GGA-PBEsol predicts that ordered ZnS0.5Se0.5 [P3m1] has an elastic constant C33 of 136.4 GPa, an elastic constant C44 of 25.40 GPa, a Hill-averaged Poisson ratio of 0.311, an aggregate compressional wave velocity VP of 4.814 km/s, a transverse elastic wave velocity in the polycrystal of 2.521 km/s and a Debye temperature from elastic constants of 305.3 K.

PBE+D3(BJ) predicts that Janus SnSSe [P3m1] (+1% biaxial strain in the (0001) plane) has an elastic constant C33 of 30.42 GPa, an elastic constant C44 of 11.88 GPa, a strain energy per atom of 1.737 meV per atom, a ⟨σ∥⟩ (tension positive) of 1.231 GPa and a Hill-averaged Poisson ratio of 0.245.

GGA-PBEsol gives YTl [R-3m] an elastic constant C33 of 116.3 GPa, an elastic constant C44 of 19.26 GPa, a Hill-averaged Poisson ratio of 0.347, an aggregate compressional wave velocity VP of 3.161 km/s, a transverse elastic wave velocity in the polycrystal of 1.529 km/s and a Debye temperature from elastic constants of 172.7 K.

r²SCAN predicts that TiRuPtSi2 [I-4m2] has an elastic constant C33 of 354.5 GPa, an elastic constant C44 of 43.04 GPa, a polarization-averaged intraband plasma energy of 4.402 eV, a ħω_p,ab of 3.838 eV, an intraband plasma frequency ωp (E ∥ c) of 5.354 eV and an orientation-averaged ρλ product of 12.70 10⁻¹⁶ Ω m².

GGA-PBEsol gives Hf2TiC3 [P-3m1] an elastic constant C33 of 476.4 GPa, an elastic constant C44 of 195.8 GPa, a Hill-averaged Poisson ratio of 0.209, an aggregate compressional wave velocity VP of 6.859 km/s, a transverse elastic wave velocity in the polycrystal of 4.162 km/s and a Debye temperature from elastic constants of 607.2 K.

GGA-PBEsol predicts that AgHF2 (silver hydrogen difluoride) [R-3m] has an elastic constant C33 of 71.89 GPa, an elastic constant C44 of 3.49 GPa, a Hill-averaged Poisson ratio of 0.468 and an aggregate compressional wave velocity VP of 3.365 km/s.

GGA-PBEsol predicts that Sr2NI (strontium nitride iodide) [R-3m] has an elastic constant C33 of 84.80 GPa, an elastic constant C44 of 25.76 GPa, a Hill-averaged Poisson ratio of 0.250, an aggregate compressional wave velocity VP of 4.092 km/s, a transverse elastic wave velocity in the polycrystal of 2.361 km/s and a Debye temperature from elastic constants of 262.9 K.

GGA-PBEsol predicts that WMoGe2Si2 [P4mm] has an elastic constant C33 of 445.0 GPa, an elastic constant C44 of 182.0 GPa, a polarization-averaged intraband plasma energy of 2.512 eV, a ħω_p,ab of 2.314 eV, an intraband plasma frequency ωp (E ∥ c) of 2.868 eV and an orientation-averaged ρλ product of 47.97 10⁻¹⁶ Ω m².

GGA-PBEsol predicts that ordered NbZr0.5Ti0.5N2 [P4mm] has an elastic constant C33 of 636.3 GPa, an elastic constant C44 of 107.1 GPa, a Hill-averaged Poisson ratio of 0.269, an aggregate compressional wave velocity VP of 8.357 km/s, a transverse elastic wave velocity in the polycrystal of 4.696 km/s and a Debye temperature from elastic constants of 708.7 K.

GGA-PBEsol gives tetragonal germanium(IV) oxide (+1.5% isotropic strain within the (001) plane) an elastic constant C33 of 540.1 GPa, an elastic constant C44 of 130.8 GPa, a strain energy per atom of 4.316 meV per atom, a ⟨σ∥⟩ (tension positive) of 4.843 GPa, a Hill-averaged Poisson ratio of 0.240 and an aggregate compressional wave velocity VP of 7.794 km/s. Experimentally, unstrained GeO2 (P42/mnm) has a C33 of 599.4 GPa (single crystal, ultrasonics) and a C44 of 161.5 GPa (single crystal, ultrasonics). Experimentally, unstrained GeO2 (rutile, P42/mnm) has a longitudinal speed of sound of 8.56 km/s (293 K, Hill average of single-crystal elastic constants, ultrasonic pulse). Experimentally, unstrained GeO2 (tetragonal, P42/mnm) has a Poisson's ratio of 0.26.

GGA-PBEsol predicts that AlBP2 [P-4m2] has an elastic constant C33 of 237.8 GPa, an elastic constant C44 of 88.36 GPa, a Hill-averaged Poisson ratio of 0.233, an empirical Vickers hardness estimate of 11.32 GPa, an aggregate compressional wave velocity VP of 9.034 km/s and a transverse elastic wave velocity in the polycrystal of 5.328 km/s.

GGA-PBE gives hcp elemental magnesium [P6_3/mmc] (at a pressure of 2 GPa) an elastic constant C33 of 79.87 GPa, an elastic constant C44 of 20.72 GPa, a Hill-averaged Poisson ratio of 0.285, an aggregate compressional wave velocity VP of 6.302 km/s, a transverse elastic wave velocity in the polycrystal of 3.458 km/s and a Debye temperature from elastic constants of 410.7 K. When Mg (P63/mmc) is measured, the Poisson's ratio is 0.291 (293 K, isotropic aggregate). When Mg (P63/mmc) at ambient pressure is measured, the C44 is 16.6 GPa (single crystal, 298 K, adiabatic), the longitudinal speed of sound is 5.79 km/s (ultrasonic), the transverse speed of sound is 3.05 km/s (polycrystal, 295 K) and the Debye temperature is 400 K (compiled low-temperature limit). When Mg (hexagonal, P63/mmc) at ambient pressure is measured, the C33 is 61.7 GPa (single crystal, 293 K, ultrasonic).